Hf2Zr2Al3 (P6/mmm), Ti on the Zr site, 1 in every 12 substituted / r2SCAN / lattice parameter a 5.366 Å / lattice constant c 5.411 Å / ⟨d⟩ from the doped site to its 15 NNs 3.191 Å / change in cell volume per atom -0.627 %
Cu2HgSiS2Se2 (Fmm2), Ge on the Si site, 1 in every 4 substituted / HSE06 (remark: doubtful: it includes the strain energy of another functional's geometry) / energy of substitution 0.7 eV
Na3Sr3La3OF17 (P1) / vdW-DF-cx / largest local magnetic moment (spin contribution) 0.857 μ_B
PtSe (Fm-3m) / LAK / mean atomic volume 19 Å^3/atom
CaRh2GaGe(100) (I4mm), slab thickness = 4.2 Å / HSE06 / electronic DOS in a window of about ±0.2 eV centered on the Fermi energy 0.570 states/eV per atom
Pt4Ni4Ga (I4/mmm) / PBEsol / enthalpy of formation -0.2 eV atom⁻¹
RbTlS(11-20) (P3m1), slab thickness = 8.6 Å / HSE06 / mean NN distance 2.873 Å / slab thickness between the outermost nuclei 7.145 Å / shortest interatomic distance 2.683 Å
Ti2AlC (R-3m) / PBEsol / electronic DOS in a window of about ±0.4 eV centered on the Fermi energy 0.441 states/eV per atom
Sb4SSeTe4 (R3m), neutral Se self-interstitial, 40 atoms per supercell, pure elements as reference / r2SCAN+D4 (remark: doubtful: it includes the strain energy of another functional's geometry) / defect formation energy 2.1 eV
Zn2SnSiP4 (I-4), In on the Si site, 1 in every 5 substituted / PBEsol / energy of substitution 1.0 eV
SrMn2C2 (I4/mmm), (100) surface, 5.3 Å film / optB88-vdW (remark: doubtful: it includes the strain energy of another functional's geometry) / surface formation energy 2.0 J/m^2
VFe6Ir (P4/mmm), neutral Fe antisite on the vanadium site, 32-atom supercell / PBEsol (remark: doubtful) / electronic DOS in a window of about ±0.4 eV centered on the Fermi energy 0.851 states/eV per atom / DOS spin polarization near E_F -6.33 % / total spin moment per cell 56.3 μ_B / largest local magnetic moment (spin contribution) 2.582 μ_B
Ga3AlN4 (I-42m) / PBEsol+D3(BJ) / theoretical max. energy gap near E_F 2.368 eV / theoretical gap between the highest occupied and lowest unoccupied levels 2.368 eV [measured: Ga3AlN4 (alloy, P63mc): band gap 3.95 eV (film, 106 nm, 300 K, spectroscopic ellipsometry)]
TiIrPdCu (F-43m) / SevenNet-l3i5 (machine-learned potential) / K_0 180 GPa
V2Mo (I4/mmm), (110) surface, 12.8 Å film / WC / electronic DOS in a window of about ±0.2 eV centered on the Fermi energy 1.191 states/eV per atom
CrPt5 (Cmmm) / PET-OMat-S (machine-learned potential) (remark: without LO-TO splitting) / top zone-centre optical mode 200 1/cm
L12 Ni3Ge (Pm-3m), Sb on the Ni site, 1 in every 24 substituted / v2-sregTM (remark: doubtful: the average over energy may be far from the value at the Fermi level itself, and can even change the other way) / electronic DOS in a window of about ±0.4 eV centered on the Fermi energy 0.638 states/eV per atom
KNaGdTaO5 (P4/nmm), (100) surface, 5.6 Å film / HSE06 / theoretical band gap 4.1 eV
Ca2Pt2In3Sn (Cm), Na on the Ca site (next to 8 In, 3 Pt and 2 Sn), 1 in every 8 substituted / PET-OMAD-S (machine-learned potential) / energy of substitution 1.3 eV
Ti6PtSn2 (P-62m), neutral Ti interstitial, 27-atom cell / PBEsol / electronic DOS in a window of about ±0.4 eV centered on the Fermi energy 1.055 states/eV per atom
Ga4NAs3 (Pm) / HSE06 / theoretical gap between the highest occupied and lowest unoccupied levels 0.151 eV
Zr2InC (R-3m), Ag on the In site, 1 in every 7 substituted / r2SCAN / electronic DOS in a window of about ±0.4 eV centered on the Fermi energy 0.378 states/eV per atom
MnFeNi6 (P4/mmm), neutral Ni vacancy (next to 4 Mn and 8 Ni), 32-atom supercell / optPBE-vdW / electronic DOS in a window of about ±0.4 eV centered on the Fermi energy 0.898 states/eV per atom / DOS spin polarization near E_F -17.43 % / total spin moment per cell 38.07 μ_B / largest local magnetic moment (spin contribution) 3.335 μ_B
Zn7S4Te3 (R3m) / HSE06 / theoretical max. energy gap near E_F 1.108 eV / theoretical gap between the highest occupied and lowest unoccupied levels 1.108 eV